Computed values

TlIF₆ (space group R3̄m) (at the lattice parameters of CsIF₆) was studied in DFT-PBEsol, where its electron band mass equals 1.33 m_0.

In experiments on NbO2 (I41/a), the volume is 11.72 Å³/atom (diffraction). niobium dioxide (NbO₂) (space group P6̄m2) was studied in r2SCAN+D3(BJ), where its atomic volume equals 12.2 Å^3/atom.

Within DFT-HSE06, MnGa2SbO8 (space group Cmmm) is found to have a maximum atom-resolved spin moment of 2.670 μB.

Ti₈Rh (space group I4/mmm) was studied in DFT-r2SCAN, where its E_form equals -0.14 eV per atom.